DFT results

B3LYP predicts that L12 FeNi3 in Pm-3m has a bulk modulus of 169 GPa. PBE+D3 gives β-iron monoboride in Pnma a bulk modulus of 308 GPa. As measured, it has a bulk modulus of 248 GPa (powder, X-ray diffraction in a diamond anvil cell to 24 GPa). SCAN predicts that fcc aluminum has a bulk modulus of 80 GPa. As measured, it has a bulk modulus of 70 GPa. PET-MAD, Reuss's bound at 300 K, on a structure that the potential relaxed and DFT didn't gives spinel zinc gallate a bulk modulus of 183 GPa. Experimentally, it has a bulk modulus of 233 GPa (spinel). vdW-DF-cx predicts that scandium aluminate perovskite in Pnma has a bulk modulus of 219 GPa. Experiment gives it a bulk modulus of 218 GPa (orthorhombic perovskite, 298 K). LAK gives ytterbium titanate in Fd-3m a bulk modulus of 201 GPa. Measurements on it find a bulk modulus of 219 GPa (high-pressure X-ray diffraction). LAK gives coulsonite (FeV2O4) a bulk modulus of 194 GPa. optB88-vdW, Reuss's bound, as under hydrostatic pressure predicts that δ-dinickel silicide has a bulk modulus of 173 GPa. Experiment gives Ni2Si (Pnma) a bulk modulus of 147 GPa (orthorhombic Pbnm, x-ray diffraction).